DFT results

DFT-HSE06 run on Sb6S2Te7 (C2/m), (100) surface, 8.3 Å film finished: CBM depth below vacuum = 3.9 eV
HISS run on orthorhombic CaZrO3 (calcium zirconium oxide) (No. 63), (010) facet, 10.3 Å thin film finished: CBM depth below vacuum = 1.1 eV
HSE12 run on Mo2STe3, Se substituting for Te (site 2 of 3) in a sheet, 1 in 18 (remark: doubtful) finished: CBM depth below vacuum = 4.0 eV
DFT-r2SCAN run on monoclinic Ga3NAsSb (No. 8), (010) facet, 5.7 Å thin film finished: CBM depth below vacuum = 4.4 eV
DFT-PBEsol run on Ga4NP2As (P3m1), (11-20) surface, 3.7 Å film finished: CBM depth below vacuum = 3.4 eV
DFT (LDA) run on orthorhombic ordered PbSe0.6Te0.4 (No. 71), (010) facet, 12.5 Å thin film finished: CBM depth below vacuum = 3.9 eV
HSE06+D3 run on orthorhombic ordered GaTe0.5Se0.5 (No. 62), nanosheet, 1 ML finished: CBM depth below vacuum = 3.6 eV
DFT-PBEsol run on monoclinic AgTeI (No. 12), (100) facet, 10.9 Å thin film finished: CBM depth below vacuum = 4.8 eV
BLYP+D3 run on InGa3P2As2 (Cm), (010) surface, 8.0 Å film finished: CBM depth below vacuum = 3.5 eV
PBE0@PBE run on orthorhombic GeS (Pnma), sheet, 4 layers finished: CBM depth below vacuum = 3.0 eV [lab value: GeS (Pnma): electron affinity 4.11 eV (photoemission ionisation energy minus band gap)]
DFT-r2SCAN run on Cs2CrF6 (cesium chromium fluoride), (110)-oriented film, ~13 Å thick finished: CBM depth below vacuum = 6.1 eV
DFT (LDA) run on InGeI3 (Cmcm), (110) surface, 4.1 Å film (remark: doubtful: the cell's symmetry or starting geometry may have kept it from a lower structure) finished: CBM depth below vacuum = 4.9 eV
DFT-PBEsol run on CdSe (Pmmn), (100) surface, 8.6 Å film finished: CBM depth below vacuum = 4.4 eV [lab value: CdSe (wurtzite, P63mc): electron affinity 4.95 eV (300 K)]
sX-LDA run on GaAl3AsSb3 (P3m1), (11-20) surface, 4.3 Å film finished: CBM depth below vacuum = 3.9 eV
N12 run on monoclinic WMo4S4Se6 (No. 8), nanosheet, 1 ML (remark: doubtful) finished: CBM depth below vacuum = 3.9 eV
DFT (LDA) run on Cd2Zn3Se5 (I-4m2), (100) surface, 8.2 Å film finished: CBM depth below vacuum = 4.3 eV
DFT-r2SCAN run on tetragonal SrCu2SiS4 (No. 121), (100) facet, 15.3 Å thin film finished: CBM depth below vacuum = 3.2 eV
DFT-PBEsol run on CaBi2F8 (calcium bismuth fluoride), (100)-oriented film, slab thickness of about 8 Å, indexed in the ordered cell, F atoms nearest the surface replaced with H finished: CBM depth below vacuum = 3.0 eV
DFT-r2SCAN run on Mg2C3 (C2/m), (010) surface, 14.0 Å film finished: CBM depth below vacuum = 2.2 eV
DFT-r2SCAN run on Mg2GeSe4 (I-42m), (101) surface, 5.2 Å film finished: CBM depth below vacuum = 3.9 eV
r2SCAN+D3(BJ) run on rhombohedral MgI2 (magnesium iodide) (No. 166), nanosheet, 3L finished: CBM depth below vacuum = 2.5 eV
MS2 run on monoclinic ordered AlAs0.6Sb0.4 (No. 8), (010) facet, 8.3 Å thin film finished: CBM depth below vacuum = 4.2 eV
DFT-HSE06 run on monoclinic ScBi2S4Cl (No. 12), (010) facet, 7.8 Å thin film finished: CBM depth below vacuum = 4.3 eV
DFT-HSE06 run on Ga6Te4SeS, neutral S-on-Te antisite (site 4 of 4) in a sheet, calculated in a cell of 60 atoms (remark: doubtful) finished: CBM depth below vacuum = 3.5 eV
HSEsol run on Ga5As2Sb3 (I-4m2), (100) surface, 8.4 Å film finished: CBM depth below vacuum = 3.9 eV
DFT-HSE06 run on HfS2 (hafnium sulfide), substitutional Te impurity at the S site in a sheet, 1/24 substitution finished: CBM depth below vacuum = 4.9 eV
r2SCAN+D3(BJ)-ATM run on monoclinic CsSbF4 (No. 5), (100) facet, 15.1 Å thin film finished: CBM depth below vacuum = 2.2 eV
DFT-PBEsol run on tetragonal Cs2GeI4 (No. 139), (100) facet, 5.8 Å thin film finished: CBM depth below vacuum = 3.2 eV
r2SCAN+D4 run on orthorhombic Hg3Zn2SeTe4 (No. 44), (010) facet, 8.9 Å thin film finished: CBM depth below vacuum = 4.1 eV
DFT-PBEsol run on BeZnTe2 (Cm), (010) surface, 10.3 Å film finished: CBM depth below vacuum = 3.6 eV
DFT (LDA) run on orthorhombic Cs2IrOCl5 (No. 63), (001) facet, 8.6 Å thin film finished: CBM depth below vacuum = 5.2 eV
DFT-HSE06 run on MgSc2SnO6 (magnesium scandium tin oxide), (10-10)-oriented film, slab thickness of about 9 Å, indexed in the ordered cell, Sc atoms nearest the surface replaced with In finished: CBM depth below vacuum = 4.5 eV